First-principles data

According to r²SCAN-L, InGaB2As4 (space group Cm) has an onset of strong absorption (10 per μm) of 2.097 eV, a reflectance at 589 nm of 38.73 %, a refractive index at 589 nm of 4.239, an extinction coefficient at 589 nm of 0.478, a refractive index at 193 nm of 1.361 and an extinction coefficient at 193 nm of 2.731. According to r²SCAN+D3(BJ), tetragonal Bi2CuLiO2S2 (space group P-4m2) has an onset of strong absorption (10 per μm) of 2.411 eV, a reflectance at 589 nm of 30.09 %, a refractive index at 589 nm of 3.418, an extinction coefficient at 589 nm of 0.196, a refractive index at 193 nm of 2.296 and an extinction coefficient at 193 nm of 2.286. At the v2-sregTM level, HgSiS (space group P3m1) shows an onset of strong absorption (10 per μm) of 1.047 eV, a reflectance at 589 nm of 43.49 %, a refractive index at 589 nm of 3.301, an extinction coefficient at 589 nm of 2.206, a refractive index at 193 nm of 1.694 and an extinction coefficient at 193 nm of 2.010. At the DD-PBE0 level, InAlCl6 (space group C2) (+1.5% uniaxial strain along [100]) shows an onset of strong absorption (10 per μm) of 6.867 eV, a reflectance at 589 nm of 7.238 %, a refractive index at 589 nm of 1.736, an extinction coefficient at 589 nm of 0.000, a refractive index at 193 nm of 2.039 and an extinction coefficient at 193 nm of 0.000. At the HSE06 level, hexagonal CuTlSe (space group P6_3/mmc) shows an onset of strong absorption (10 per μm) of 2.204 eV, a reflectance at 589 nm of 34.73 %, a refractive index at 589 nm of 3.834, an extinction coefficient at 589 nm of 0.356, a refractive index at 193 nm of 1.771 and an extinction coefficient at 193 nm of 2.114. At the HSE06+D3(BJ) level, SO2 (space group P42/mbc) shows an onset of strong absorption (10 per μm) of 6.233 eV, a reflectance at 589 nm of 8.266 %, a refractive index at 589 nm of 1.807, an extinction coefficient at 589 nm of 0.000, a refractive index at 193 nm of 2.531 and an extinction coefficient at 193 nm of 0.294. In the lab, SO2 (Aea2) shows a refractive index of 1.48 (film, at 670 nm, 85 K, two-angle laser interferometry). At the QSGW level, LaF3 (space group P63/mmc) (-1% uniaxial strain along [0001]) shows an onset of strong absorption (10 per μm) of 13.15 eV, a reflectance at 589 nm of 4.423 %, a refractive index at 589 nm of 1.533, an extinction coefficient at 589 nm of 0.000, a refractive index at 193 nm of 1.583 and an extinction coefficient at 193 nm of 0.000. As measured, unstrained LaF3 (P-3c1) has a refractive index of 1.639 (single crystal, at 325 nm, 300 K). According to HSE06, CaCu2HfS4 (space group I222) (at 3 GPa) has an onset of strong absorption (10 per μm) of 2.549 eV, a reflectance at 589 nm of 27.04 %, a refractive index at 589 nm of 3.151, an extinction coefficient at 589 nm of 0.208, a refractive index at 193 nm of 2.525 and an extinction coefficient at 193 nm of 1.752. At the r²SCAN+D3(BJ) level, Al2SeSCl2 (space group Pm) shows an onset of strong absorption (10 per μm) of 4.982 eV, a reflectance at 589 nm of 12.19 %, a refractive index at 589 nm of 2.073, an extinction coefficient at 589 nm of 0.000, a refractive index at 193 nm of 2.732 and an extinction coefficient at 193 nm of 1.605. According to GAM, Cd3HgSe2Te2 (space group Amm2) has an onset of strong absorption (10 per μm) of 1.832 eV, a reflectance at 589 nm of 30.38 %, a refractive index at 589 nm of 3.259, an extinction coefficient at 589 nm of 0.764, a refractive index at 193 nm of 1.680 and an extinction coefficient at 193 nm of 2.135. At the B3PW91 level, Cu2CdSiTe4 (space group Fmm2) shows an onset of strong absorption (10 per μm) of 2.336 eV, a reflectance at 589 nm of 31.25 %, a refractive index at 589 nm of 3.507, an extinction coefficient at 589 nm of 0.304, a refractive index at 193 nm of 2.165 and an extinction coefficient at 193 nm of 1.872. According to PBEsol, monoclinic Na2Se5 (space group C2/m) (+1.5% [001]/[010] shear strain) has an onset of strong absorption (10 per μm) of 0.848 eV, a reflectance at 589 nm of 48.65 %, a refractive index at 589 nm of 3.860, an extinction coefficient at 589 nm of 2.540, a refractive index at 193 nm of 1.508 and an extinction coefficient at 193 nm of 1.426. According to TPSS, MgCdAgInS4 (space group Cm) (+5.4% shear strain between [001] and [010]) has an onset of strong absorption (10 per μm) of 2.934 eV, a reflectance at 589 nm of 19.69 %, a refractive index at 589 nm of 2.571, an extinction coefficient at 589 nm of 0.232, a refractive index at 193 nm of 2.293 and an extinction coefficient at 193 nm of 1.374. At the PBEsol level, orthorhombic YLa3Mg2O8 (space group Amm2) shows an onset of strong absorption (10 per μm) of 4.594 eV, a reflectance at 589 nm of 15.59 %, a refractive index at 589 nm of 2.305, an extinction coefficient at 589 nm of 0.000, a refractive index at 193 nm of 2.526 and an extinction coefficient at 193 nm of 1.179. At the PBEsol level, LiNbO3-type ZnGeO3 (space group R3c) (-2.4% biaxial strain in the (11-20) plane) shows an onset of strong absorption (10 per μm) of 3.755 eV, a reflectance at 589 nm of 14.95 %, a refractive index at 589 nm of 2.261, an extinction coefficient at 589 nm of 0.010, a refractive index at 193 nm of 2.312 and an extinction coefficient at 193 nm of 0.680. At the HSE12s level, HfPtS3Te (space group P3m1) (+4.5% uniaxial strain along [0001]) shows an onset of strong absorption (10 per μm) of 1.916 eV, a refractive index at 193 nm of 2.790 and an extinction coefficient at 193 nm of 1.738. At the r2SCAN level, BeZrIrAl (space group F-43m) shows an onset of strong absorption (10 per μm) of 1.483 eV, a reflectance at 589 nm of 50.30 %, a refractive index at 589 nm of 5.155, an extinction coefficient at 589 nm of 1.898, a refractive index at 193 nm of 1.637 and an extinction coefficient at 193 nm of 2.360. At the PBEsol level, tetragonal TiHfGe2O8 (space group I-4) shows an onset of strong absorption (10 per μm) of 2.806 eV, a reflectance at 589 nm of 19.41 %, a refractive index at 589 nm of 2.575, an extinction coefficient at 589 nm of 0.000, a refractive index at 193 nm of 2.204 and an extinction coefficient at 193 nm of 1.282. According to PBEsol, AlSn2TaO6 (space group Fm-3m) (on the lattice of ScSn2TaO6) has an onset of strong absorption (10 per μm) of 3.037 eV, a reflectance at 589 nm of 27.73 %, a refractive index at 589 nm of 3.209, a refractive index at 193 nm of 1.414 and an extinction coefficient at 193 nm of 2.012. At the TM level, cubic Cs3SF (space group Pm-3m) (keeping the Rb3SF lattice) shows an onset of strong absorption (10 per μm) of 3.087 eV, a reflectance at 589 nm of 14.53 %, a refractive index at 589 nm of 2.232, an extinction coefficient at 589 nm of 0.000, a refractive index at 193 nm of 1.581 and an extinction coefficient at 193 nm of 0.425. At the PBEsol level, tetragonal TiBaO3 (space group P4mm) (+3.6% [100]/[001] shear strain) shows an onset of strong absorption (10 per μm) of 2.844 eV, a reflectance at 589 nm of 22.20 %, a refractive index at 589 nm of 2.782, an extinction coefficient at 589 nm of 0.001, a refractive index at 193 nm of 2.152 and an extinction coefficient at 193 nm of 0.740. Experimentally, unstrained TiBaO3 (perovskite, P4mm) has a refractive index of 2.4. At the HSE06 level, YScIn2N4 (space group I-4m2) (on the lattice of YScGa2N4) shows an onset of strong absorption (10 per μm) of 4.232 eV, a reflectance at 589 nm of 20.15 %, a refractive index at 589 nm of 2.629, an extinction coefficient at 589 nm of 0.000, a refractive index at 193 nm of 2.898 and an extinction coefficient at 193 nm of 1.440. According to PBEsol, monoclinic ZrCdSi2O7 (space group C2) has an onset of strong absorption (10 per μm) of 4.886 eV, a reflectance at 589 nm of 10.25 %, a refractive index at 589 nm of 1.942, an extinction coefficient at 589 nm of 0.000, a refractive index at 193 nm of 1.942 and an extinction coefficient at 193 nm of 0.656. At the DD-r²SCANH level, Rb2AgBiF6 (space group Fm-3m) (on the lattice of Rb2AgYF6) shows an onset of strong absorption (10 per μm) of 6.653 eV, a reflectance at 589 nm of 4.512 %, a refractive index at 589 nm of 1.539, an extinction coefficient at 589 nm of 0.000, a refractive index at 193 nm of 1.925 and an extinction coefficient at 193 nm of 0.000. According to HSE06+D3(BJ), SeO2 (space group P42/mbc) (-3.6% uniaxial strain along [100], other dimensions held) has an onset of strong absorption (10 per μm) of 5.394 eV, a reflectance at 589 nm of 11.79 %, a refractive index at 589 nm of 2.046, an extinction coefficient at 589 nm of 0.000, a refractive index at 193 nm of 2.826 and an extinction coefficient at 193 nm of 1.173. Measurements on unstrained SeO2 (P42/mbc) find a refractive index of 1.76 (at 589 nm). According to HSE03, InAlB2N4 (space group P3m1) has an onset of strong absorption (10 per μm) of 4.237 eV, a reflectance at 589 nm of 16.81 %, a refractive index at 589 nm of 2.372, an extinction coefficient at 589 nm of 0.185, a refractive index at 193 nm of 2.634 and an extinction coefficient at 193 nm of 0.607. At the mTASK level, tetragonal SnRaLiNaSe4 (space group I-4) shows an onset of strong absorption (10 per μm) of 3.765 eV, a reflectance at 589 nm of 12.50 %, a refractive index at 589 nm of 2.094, an extinction coefficient at 589 nm of 0.000, a refractive index at 193 nm of 2.445 and an extinction coefficient at 193 nm of 0.977. According to r2SCAN, trirutile Ta2ZnO6 (biaxially strained by +1.5% in the (100) plane) has an onset of strong absorption (10 per μm) of 3.911 eV, a reflectance at 589 nm of 16.66 %, a refractive index at 589 nm of 2.379, an extinction coefficient at 589 nm of 0.000 and a refractive index at 193 nm of 1.820. At the MGGAC level, tetragonal SnCaN2 (space group P4/nmm) shows an onset of strong absorption (10 per μm) of 2.982 eV, a reflectance at 589 nm of 19.30 %, a refractive index at 589 nm of 2.561, an extinction coefficient at 589 nm of 0.111, a refractive index at 193 nm of 2.220 and an extinction coefficient at 193 nm of 1.380. According to r2SCAN, orthorhombic Al2Ga2ZnMgO8 (space group Imm2) (biaxially strained by -1% in the (001) plane) has an onset of strong absorption (10 per μm) of 5.422 eV, a reflectance at 589 nm of 8.442 %, a refractive index at 589 nm of 1.819, an extinction coefficient at 589 nm of 0.000, a refractive index at 193 nm of 2.039 and an extinction coefficient at 193 nm of 0.264. At the LAK level, AgCNTe (space group Pnnm) shows an onset of strong absorption (10 per μm) of 2.994 eV, a reflectance at 589 nm of 17.55 %, a refractive index at 589 nm of 2.441, an extinction coefficient at 589 nm of 0.017, a refractive index at 193 nm of 1.698 and an extinction coefficient at 193 nm of 0.875. At the DD-r²SCANH level, monoclinic ZrNaPO5 (space group C2/c) (biaxially strained by +2.4% in the (001) plane) shows an onset of strong absorption (10 per μm) of 7.909 eV, a reflectance at 589 nm of 5.992 %, a refractive index at 589 nm of 1.648, an extinction coefficient at 589 nm of 0.000, a refractive index at 193 nm of 1.851 and an extinction coefficient at 193 nm of 0.000.